Simulation summary

[r2SCAN meta-GGA] EuLiO2 [R-3m]: largest spin moment on one atom = 5.908 μB
[SCAN] monoclinic TiSiO4 [P2], ε = -3.6% along [010], all other strain components zero (remark: doubtful): hole mass (harmonic mean over directions) = 2.265 m_e
[DFT (PBE)] monoclinic ordered W0.125Mo0.875 [P2/m], biaxially strained by -1.2% in the (100) plane: theoretical band gap = 0.0 eV
[r2SCAN meta-GGA] rocksalt LiH: density = 0.832 g/cm³, mean distance to the nearest neighbour = 1.994 Å, lattice constant a = 3.988 Å, mean distance from the H site to its 6 nearest neighbours = 1.994 Å [observed: density 0.7738 g/cm³ (298 K, X-ray lattice constant), a = 4.08 Å (NaCl type, 298 K)]
[r2SCAN meta-GGA] cubic Sr2HfGeO6 [Fm-3m]: lowest optical phonon at the zone centre (negative if imaginary) = -79.41 cm⁻¹, mean electronic relative permittivity = 4.004, long-wavelength refractive index (mean over directions) = 2.001, birefringence (extraordinary less ordinary index) = 0.000
[rev-vdW-DF2] monoclinic ordered Sn0.25Ge0.75Se [Pm]: volume = 25 Å³ per atom
[DFT (PBEsol)] orthorhombic WTiO4 [Imm2], (001) in-plane biaxial strain of +3.6%, no out-of-plane cell relaxation: mean distance to the nearest neighbour = 1.888 Å, shortest distance from W to its first shell of neighbours = 1.850 Å, longest distance from W to its first shell of neighbours = 2.072 Å
[MACE-MPA-0 (machine-learned potential)] Fe [I4/mmm], +2.4% biaxial strain in the (001) plane: volume = 11 Å³ per atom [observed: unstrained Fe (Im-3m): volume 11.70 Å³/atom (8 K, diffraction)]
[DFT-LDA] trigonal Hf4Al2CN [P-3m1]: density of states within about 0.2 eV of the Fermi level = 0.346 states/eV per atom
[PBE0@PBE] monoclinic ordered In1.5Al0.5BN3 [Cm]: theoretical smallest direct gap = 2.403 eV
[WC] TbTe2 [P4/nmm]: net magnetic moment = 1.9 μB per atom
[optB88-vdW] ordered PbS0.5Se0.5, 2D sheet (remark: doubtful): electron affinity = 3.2 eV
[DFT (PBE)] trigonal Ti3Ta3C4Si2 [P3m1], biaxially strained by -1.6% in the (0001) plane: volume = 12 Å³ per atom
[DFT-LDA] tetragonal Ti5AlI2 [I4/mmm], ε_[001] = -1%, uniaxial: energy relative to the unstrained cell = 0.338 meV/atom, uniaxial stress, positive in tension = -0.495 GPa
[DFT (PBEsol)] monoclinic Cd6Se5Te [Cm]: hole mass (harmonic mean over directions) = 0.145 m_e
[DFT (PBEsol)] tetragonal NiIn3 [P4/mmm]: mean Fermi velocity = 7.243 10⁵ m/s
[PBE+D3(BJ)] SnGeF8 [C2/m], +2% uniaxial strain along [010]: lattice constant a = 9.226 Å, lattice constant b = 4.088 Å, lattice constant c = 7.938 Å, density = 4.206 g/cm³, mean distance to the nearest neighbour = 1.864 Å, shortest distance from Sn to its first shell of neighbours = 1.892 Å
[PET-OMat-S (machine-learned potential)] trigonal MgCdHgSe3 [P3m1]: bulk modulus = 44 GPa
[DFT (PBE)] MgCu2-type ScAl2, ε = +1.5% along [111], all other strain components zero: density of states within about 0.2 eV of the Fermi level = 0.613 states/eV per atom, energy relative to the unstrained cell = 2.031 meV/atom, uniaxial stress, positive in tension = 2.414 GPa
[DFT (PBE)] vacancy-ordered double perovskite Cs2PdI6: lowest optical phonon at the zone centre (negative if imaginary) = 20.41 cm⁻¹
[r2SCAN+rVV10] trigonal Ga2NP [P3m1], biaxially strained by +3% in the (0001) plane: theoretical band gap = 0.0 eV
[SevenNet-l3i5 (machine-learned potential)] tetragonal CaZnO2 [P-4m2]: shear modulus (Hill average) = 20.66 GPa, Young's modulus (Hill average) = 57.60 GPa, elastic constant C11 = 150.2 GPa, elastic constant C12 = 64.59 GPa, elastic constant C13 = 86.37 GPa, elastic constant C33 = 85.21 GPa
[DFT (PBEsol)] trigonal Ga2AlN3 [P3m1], (0001) in-plane biaxial strain of +3%, no out-of-plane cell relaxation (remark: without LO-TO splitting): highest zone-center phonon frequency = 709 cm⁻¹
[DFT-LDA] tetragonal NbTiO4 [P4/mmm], ε_[001] = +0.8%, uniaxial: net magnetic moment = 0.2 μB per atom
[PET-MAD-S 1.6 (machine-learned potential)] orthorhombic PdNiGeSi [Pmc21], biaxially strained by +1% in the (001) plane: energy relative to the unstrained cell = 1.500 meV/atom, mean in-plane stress, positive in tension = 1.688 GPa
[r2SCAN meta-GGA] Zr2WMo3N6 [P3m1], +1% biaxial strain in the (11-20) plane: volume = 11 Å³ per atom
[AM05] WVO4 [Cmmm] (remark: doubtful: it includes the strain energy of another functional's geometry): formation energy = -2.1 eV per atom
[DFT (PBE)] trigonal InGa5SbAs5 [P3m1]: formation energy = -0.3 eV per atom
[MS2] CrN [P-6m2]: volume = 8 Å³ per atom [observed: CrN (Fm-3m): volume 8.92 Å³/atom (diffraction)]
[r2SCAN meta-GGA] trigonal In2NiSn [P3m1], at 8 GPa: density of states within about 0.2 eV of the Fermi level = 0.470 states/eV per atom
[DFT (PBEsol)] rutile SnO2, at 5 GPa: lattice constant a = 4.724 Å, lattice constant c = 3.203 Å, density = 7.003 g/cm³, mean distance to the nearest neighbour = 2.043 Å, mean distance from the Sn site to its 6 nearest neighbours = 2.055 Å [observed: SnO2 (P42/mnm) at ambient pressure: density 6.95 g/cm³ (298 K); SnO2 (tetragonal, P42/mnm) at ambient pressure: a = 4.738, c = 3.187 Å]
[DFT (PBEsol)] tetragonal Sn3SeTe2 [I4/mmm], applied [001]–[100] shear of +1.8%: energy relative to the unstrained cell = 0.511 meV/atom, shear stress = 0.288 GPa